Calculated properties

When CdCs2MgP2 (space group #115) is calculated with PET-OMat-S (machine-learned potential), the ΔEf is -0.50 eV/atom. When CdCu4HgSn2Te8 (space group #38) is calculated with SOGGA, the ΔEf is -0.11 eV/atom. We ran DFT-LDA on MgO6PbTiZn (space group #146) (remark: doubtful: it includes the strain energy of another functional's geometry) and found that its ΔEf is -2.30 eV/atom. We ran SCAN+rVV10 on Sr2W3O8 (space group C2/m) (remark: doubtful: it includes the strain energy of another functional's geometry) and found that its ΔEf is -2.44 eV/atom. We ran DFT-LDA on Ba2AlSbO6 (space group Fm-3m) (remark: doubtful: it includes the strain energy of another functional's geometry) and found that its ΔEf is -2.83 eV/atom. When BaBr6Ni (space group #166) is calculated with GGA-PBEsol, the ΔEf is -1.09 eV/atom. When Mo2ReSe8W (space group #44) is calculated with r2SCAN+D3(BJ), the ΔEf is -0.57 eV/atom. When Sn5Ge3O8 (space group P4mm) (P4mm order with 50% unlike pairs) is calculated with rev-vdW-DF2, the ΔEf is -1.35 eV/atom. When CaLa3Se4 (space group #65) is calculated with SevenNet-0 (machine-learned potential), the ΔEf is -1.97 eV/atom. When CuIn3 (space group P3m1) is calculated with r2SCAN meta-GGA, the ΔEf is 0.10 eV/atom. We ran HSE06 hybrid DFT on PtY2Zn (space group #123) and found that its ΔEf is -0.89 eV/atom. When AgIn6Sb (space group P4/mmm) is calculated with BLYP (remark: doubtful: it includes the strain energy of another functional's geometry), the ΔEf is 0.12 eV/atom. We ran GGA-PBEsol on O8V3W (space group #65) and found that its ΔEf is -2.38 eV/atom. In the lab, TiS2 (P-3m1) shows a formation enthalpy of -407 kJ/mol (powder, thermochemical tables of Kubaschewski et al.). We ran vdW-DF2 on titanium disulfide (space group #205) and found that its ΔEf is -1.20 eV/atom. When Mn13Co2 (space group C2/m) is calculated with PET-OMat-S (machine-learned potential), the ΔEf is -0.02 eV/atom. When Al4B2P3Sb3 (space group #115) is calculated with LAK (remark: doubtful: it includes the strain energy of another functional's geometry), the ΔEf is -0.04 eV/atom. When SrPtGe2 (space group R-3m) is calculated with GGA-PBEsol, the ΔEf is -0.73 eV/atom. We ran MACE-MPA-0 (machine-learned potential) on Co2CuPd2PtSi6 (space group #6) (remark: doubtful: the cells may differ in a second way, such as a distortion that only some of them made, so their differences needn't come from the stated change) and found that its ΔEf is -0.31 eV/atom. When BaPd2Si (space group #59) is calculated with r2SCAN meta-GGA, the ΔEf is -0.75 eV/atom. When Au2Ni4Pt (space group #65) is calculated with MACE-MPA-0 (machine-learned potential), the ΔEf is 0.06 eV/atom. We ran GGA-PBEsol on CdGeO4Zn (space group #10) and found that its ΔEf is -1.48 eV/atom. When Cd2Sn2Sr (space group #11) is calculated with r2SCAN meta-GGA, the ΔEf is -0.38 eV/atom. We ran RPA@r2SCAN on CuInPdTa (space group #216) and found that its ΔEf is -0.14 eV/atom. When CdS3Sn2 (space group #65) is calculated with PET-OMat-S (machine-learned potential) (remark: doubtful: it includes the strain energy of another functional's geometry), the ΔEf is -0.42 eV/atom. We ran TPSS on Ba2ScBiO6 (space group Fm-3m) and found that its ΔEf is -2.50 eV/atom. We ran HSE06 hybrid DFT on HgTlAsSe (space group R3m) (remark: doubtful: it includes the strain energy of another functional's geometry) and found that its ΔEf is -0.14 eV/atom. We ran rSCAN on NbSSe (space group #164) (P-3m1 chemical order, 12% hetero-pairs) (remark: doubtful: it includes the strain energy of another functional's geometry) and found that its ΔEf is -1.08 eV/atom. When InIrRh6 (space group #123) is calculated with HSE06 hybrid DFT, the ΔEf is -0.17 eV/atom. We ran r2SCAN meta-GGA on AuInO2 (space group #166) (remark: doubtful: it includes the strain energy of another functional's geometry) and found that its ΔEf is -1.19 eV/atom. We ran WC on Ag2O7P2 (space group #12) (remark: doubtful: it includes the strain energy of another functional's geometry) and found that its ΔEf is -1.31 eV/atom. We ran PET-OMAD-S+D3(BJ) (machine-learned potential) on SSe2Zn3 (space group #156) and found that its ΔEf is -0.68 eV/atom. We ran MACE-MPA-0 (machine-learned potential) on HgP4Sc4Te (space group #160) and found that its ΔEf is -0.98 eV/atom.